[PBE+D3(BJ)] MoW3S8 in Imm2, -3% biaxial strain in the (010) plane: volume per atom = 16.5 Å3/atom
[HSE06@PBE] β-quartz silica, +0.75% shear strain between [1-100] and [11-20]: calculated minimum vertical band gap = 7.683 eV [observed: unstrained SiO2 (P42/mnm): optical gap 8.75 eV (single crystal, 290 K, optical absorption threshold)]